First-principles data

According to hybrid DFT (HSE06), the (110) surface of MgY2Au in P4/mmm (10.4 Å film) has a computed Eg of 0.00 eV.
At the DFT (r2SCAN) level, a (101̄0)-oriented surface of Hf₂AlC MAX phase (slab thickness = 8.4 Å) shows a computed Eg of 0.00 eV.
According to hybrid DFT (HSE06), the (100) surface of SrZnO2 in Pnma (14.5 Å film) (remark: doubtful: the cells may differ in a second way, such as a distortion that only some of them made, so their differences needn't come from the stated change) has a computed Eg of 2.39 eV. Experimentally, SrZnO2 (Pnma) has a band gap of 3.95 eV (nanostructure, optical absorption edge).
According to hybrid DFT (HSE06), a (110)-oriented surface of HfCrRuAl in F4̄3m, no. 216 (slab thickness = 15.4 Å) has a computed Eg of 0.00 eV.
At the hybrid DFT (HSE06) level, a (110)-oriented surface of Ti₅Ru₃ in P4/mmm, no. 123 (slab thickness = 6.5 Å) shows a computed Eg of 0.00 eV.
At the hybrid DFT (HSE06) level, the (0001) surface of CrRh2 in P63/mmc (19.1 Å film) shows a computed Eg of 0.00 eV.
According to N12, the (100) surface of CsCaMnCl6 in C2 (13.8 Å film) has a computed Eg of 0.61 eV.
According to hybrid DFT (HSE06), a (110)-oriented surface of Zn₂OS in I4̄2d, no. 122 (slab thickness = 8.7 Å) has a computed Eg of 2.89 eV. In the lab, ZnO0.5S0.5 (alloy) shows a band gap of 2.6 eV (films by pulsed laser deposition and ALD).
At the GW (G0W0 from r2SCAN) level, Sr₄SiGe₃F₄ in Pm, no. 6 shows a computed Eg of 1.46 eV.
According to HISS+SOC, a (112̄0)-oriented surface of LaIrNi₂ in R3m, no. 160 (slab thickness = 6.3 Å) has a computed Eg of 0.00 eV.
According to HSE12s, Sc₆SnGeS₄ in C2/m, no. 12 has a computed Eg of 0.00 eV.
According to DFT (PBEsol), a (010)-oriented surface of MgCdSSe in Cm, no. 8 (slab thickness = 4.2 Å) has a computed Eg of 2.71 eV.
According to BLYP, ZnIn2Se2S2 in Cmm2 has a computed Eg of 1.02 eV.
According to DFT (r2SCAN), Pd₄Si in P4/nbm, no. 125 has a computed Eg of 0.00 eV.
According to DFT (PBEsol), the (001) surface of PdNi2P in Cmcm (9.7 Å film) has a computed Eg of 0.00 eV.
At the GAM level, a (112̄0)-oriented surface of TaRuGe in P6̄m2, no. 187 (slab thickness = 8.5 Å) shows a computed Eg of 0.00 eV.
According to vdW-DF3-opt2, the (100) surface of VMo5 in Cmmm (8.8 Å film) has a computed Eg of 0.00 eV.
According to HISS, a (100)-oriented surface of MgB₂S₄ in I4/m, no. 87 (slab thickness = 13.5 Å) has a computed Eg of 3.71 eV.
At the optPBE-vdW level, RhCo₂ in P4/nmm, no. 129 shows a computed Eg of 0.00 eV.
At the DFT (PBEsol) level, the (11-20) surface of Nb2W3Mo4 in P-3m1 (6.7 Å film) shows a computed Eg of 0.00 eV.
At the hybrid DFT (HSE06) level, a (010)-oriented surface of NiV₂S₄ in C2/m, no. 12 (slab thickness = 7.9 Å) shows a computed Eg of 0.00 eV.
According to DFT (r2SCAN), a (100)-oriented surface of RbNa₂SbO₄ in I4̄2m, no. 121 (slab thickness = 11.9 Å) has a computed Eg of 3.07 eV.
According to HSEsol+SOC, a thin (001)-oriented layer of MgScNi (around 8 Å in thickness, indices relative to the ordered structure's axes, outermost Mg exchanged for Cd) has a computed Eg of 0.00 eV.
According to hybrid DFT (HSE06), the (11-20) surface of BaSc2S3 in P-3m1 (5.7 Å film) has a computed Eg of 0.00 eV.